First-principles data

Crystal  Space group  Theory  Volume [Å³/atom]  measured
CoO6Sr2Ta  Fm-3m  r²SCAN+U  12  -
CsCuO2  Cmcm  r2SCAN  22  volume = 21.59 Å³/atom (diffraction)
MgNbOsAl  F-43m  r2SCAN  16  -
AgIrAsO6  P-31c  r2SCAN  12  -
BeMgP4Si2  I-4  r2SCAN  19  -
arsenic(III) selenide  P-3m1  r²SCAN+rVV10  23  As2Se3 (P21/c): volume = 25.62 Å³/atom (diffraction)
cobalt fluorosilicate  R-3  r²SCAN+U  11  -
barium dioxide  Pnma  r2SCAN  17  BaO2 (I4/mmm): volume = 16.33 Å³/atom (diffraction)
MnN3Th2  Immm  r2SCAN  14  -
melilite-type Ba2FeGe2O7  -  r²SCAN+U  17  -
CsCuS3U  Cmcm  r²SCAN+rVV10  26  volume = 26.11 Å³/atom (153 K, diffraction)
AsPO5  P212121  r2SCAN  11  volume = 11.14 Å³/atom (diffraction)